DFT results

Task: estimate the GGA-PBEsol result for In2GaAlO4 in I-4, #82.
Answer: mean electron effective mass 0.49 electron masses

Q: What does r²SCAN give for wadsleyite (Mg2SiO4) in Imma, #74?
A: The longest distance from Si to its first shell of neighbours is 1.704 Å.

Q: What does vdW-DF give for HfZr3Sb2P2 in P3m1 (-1% biaxial strain in the (10-10) plane)?
A: The density of states within about 0.2 eV of the Fermi level is 0.255 states/eV per atom.

Q: What does r²SCAN+rVV10 give for La2Y4Au4ZnAgIn6 in Imm2 (remark: doubtful: it includes the strain energy of another functional's geometry)?
A: The formation energy is -0.76 eV per atom.

Task: estimate the HSE result for MgAlInPbO6 in R3, #146.
Answer: formation energy -1.97 eV per atom

Q: What does r²SCAN give for AlB2-type ZrB2 in P6/mmm (-1% uniaxial strain along [0001])?
A: The mean transverse strain is 0.194 %.

Q: What does PET-OMat-S (machine-learned potential) give for CaGe2O5 in P-1 (-0.75% biaxial strain in the (001) plane)?
A: The volume is 11.7 Å³ per atom.
Experiment gives unstrained CaGe2O5 (P-1) a volume of 11.35 Å³/atom (diffraction).

Q: What does HSE give for Hf3AlN in Cmcm, #63?
A: The formation energy is -1.01 eV per atom.

Q: What does PET-OMat-S (machine-learned potential) give for Rh5Pt in P-62m?
A: The bulk modulus is 252 GPa.

Task: estimate the GGA-PBEsol result for Mg3WPd12 in P4/mmm.
Answer: density of states within about 0.4 eV of the Fermi level 0.724 states/eV per atom

Q: What does HSE give for Fe6CoSi7 in P4/mmm, #123?
A: The calculated band gap is 0.00 eV.

Q: What does r²SCAN give for HfZrB in P2/m, #10 (-1.6% isotropic strain within the (001) plane)?
A: The density of states within about 0.4 eV of the Fermi level is 0.566 states/eV per atom, the energy relative to the unstrained cell is 8.795 meV/atom and the mean in-plane stress, positive in tension is -5.391 GPa.

Q: What does r²SCAN+rVV10 give for D03 Fe3Si?
A: The volume is 11.1 Å³ per atom.
When Fe3Si (Fm-3m) is measured, the volume is 11.24 Å³/atom (diffraction).

Q: What does HISS give for BaZn2 in Imma, #74?
A: The calculated band gap is 0.00 eV.

Task: estimate the HSE result for HgGa2S2Se2 in P1 (remark: doubtful: it includes the strain energy of another functional's geometry).
Answer: formation energy -0.63 eV per atom

Task: estimate the r²SCAN result for LaFeCN in P4/nmm, #129 (pressurized to 10 GPa).
Answer: density of states within about 0.2 eV of the Fermi level 0.366 states/eV per atom

Q: What does HSE give for BaAg2SiSe2Te2 in Fmm2, #42?
A: The volume is 29.4 Å³ per atom.

Task: estimate the r²SCAN result for CsIO3 in R3m, #160 ((0001) in-plane biaxial strain of -2.4%, no out-of-plane cell relaxation).
Answer: lowest optical phonon at the zone centre (negative if imaginary) 86.57 cm⁻¹

Q: What does PET-OMat-S (machine-learned potential) give for Cu4Ag3In3Sn2 in R3m, #160?
A: The elastic constant C44 is 6.86 GPa, the Poisson's ratio (Hill average) is 0.403, the longitudinal speed of sound in a polycrystal is 3.253 km/s, the transverse speed of sound in a polycrystal is 1.312 km/s and the elastic Debye temperature is 161.7 K.

Q: What does r²SCAN+D3(BJ) give for C8H24Cl2AgN4O8 in P-1, #2?
A: The formation energy is -0.20 eV per atom.

Task: estimate the MACE-MPA-0 (machine-learned potential) result for CoCu4 in P42/m, #84.
Answer: formation energy 0.10 eV per atom

Q: What does Stillinger-Weber (force field) give for Cd3Zn3Se5Te in P3m1, #156 ((0001) in-plane biaxial strain of +1.6%, no out-of-plane cell relaxation)?
A: The energy relative to the unstrained cell is 5.979 meV/atom and the mean in-plane stress, positive in tension is 2.232 GPa.

Q: What does PET-OMAD-S (machine-learned potential) give for CV2 in Pbcn (-1% uniaxial strain along [100])?
A: The energy relative to the unstrained cell is 0.968 meV/atom and the uniaxial stress, positive in tension is -2.929 GPa.

Q: What does vdW-DF-cx give for Zn2InSb2 in I4/mmm (-2.4% biaxial strain in the (110) plane)?
A: The density of states within about 0.2 eV of the Fermi level is 0.367 states/eV per atom, the energy relative to the unstrained cell is 4.055 meV/atom and the mean in-plane stress, positive in tension is -1.252 GPa.